Q: What does HSE06 hybrid DFT give for cubic barium stannate in No. 221?
A: The calculated band gap is 2.48 eV.
In the lab, it shows a band gap of 2.99 eV (cubic perovskite, single crystal, 300 K, optical absorption).

Q: What does HSE06 hybrid DFT give for ZrVAg2Ga4 in No. 99 (remark: doubtful: the cells may be in different spin or electronic states, so their differences needn't come from the stated change)?
A: The density of states within about 0.4 eV of the Fermi level is 0.407 states/eV per atom.

Task: estimate the HISS result for karrooite (MgTi2O5) in Cmcm.
Answer: calculated widest gap near the Fermi level 5.400 eV and calculated gap between filled and empty levels 5.400 eV
When MgTi2O5 (Cmcm) is measured, the band gap is 3.6 eV (298 K).

Task: estimate the r2SCAN+rVV10 result for MnNiSe2 in No. 164.
Answer: net moment 1.71 μB per atom

Task: estimate the DFT-LDA result for a neutral vacancy on the In sublattice (V(In)) in Mg4Ag3In in No. 123 (calculated in a cell of 64 atoms).
Answer: density of states within about 0.4 eV of the Fermi level 0.279 states/eV per atom

Q: What does HISS give for the LaZnSi(1 1 0) surface in No. 109 (4.5 Å thin film)?
A: The work function is 3.12 eV.

Q: What does r2SCAN+rVV10 give for the (110) surface of NiAu2Zn in P4mm (6.0 Å film)?
A: The work function is 5.00 eV.

Task: estimate the DFT (PBEsol) result for a neutral vacancy on the N sublattice (V(N)) in Ta5NbN3 in No. 146 (36-atom supercell, referenced to the pure elements).
Answer: defect formation energy 2.73 eV

Task: estimate the DFT (PBEsol) result for NaLiZnTe2 in No. 156.
Answer: mean electron mass 0.11 electron masses

Task: estimate the rMS-RPBEl result for a thin (101)-oriented layer of IrAuSn4 (thickness ≈ 11 Å, indexed as {111} in the underlying cubic cell).
Answer: density of states within about 0.2 eV of the Fermi level 0.399 states/eV per atom

Q: What does HSE06 hybrid DFT give for Hf4Ti4Al15Ga in Imm2 (close pair)?
A: The density of states within about 0.4 eV of the Fermi level is 0.248 states/eV per atom.

Task: estimate the PBEsol+D3(BJ) result for neutral interstitial Cu (Cu(i)) in ordered Ba0.5Sr0.5Ga2O4 in No. 44 (28-atom supercell, referenced to the pure elements) (remark: doubtful: it includes the strain energy of another functional's geometry).
Answer: defect formation energy 2.52 eV

Q: What does HSE06 hybrid DFT give for Y6ZnGeN8 in P-42m?
A: The calculated widest gap near the Fermi level is 1.478 eV and the calculated gap between filled and empty levels is 1.478 eV.

Task: estimate the LAK result for a neutral vacancy on the Pb sublattice (V(Pb)) in MgPb2S2Se in No. 139 (30-atom supercell, referenced to the pure elements) (remark: doubtful: it includes the strain energy of another functional's geometry).
Answer: defect formation energy 2.80 eV

Task: estimate the DFT (PBEsol) result for a thin (110)-oriented layer of LaYRuCu (~7 Å thick, outermost Cu replaced by Ni).
Answer: mean distance to the nearest neighbour 2.831 Å, height between the outermost atoms 5.210 Å and distance from a replaced site to the nearest atom of the rest of the film 2.704 Å

Q: What does r2SCAN meta-GGA give for ordered Cd0.6Hg0.4Se0.4S0.6 in No. 44?
A: The mean electron mass is 0.06 electron masses.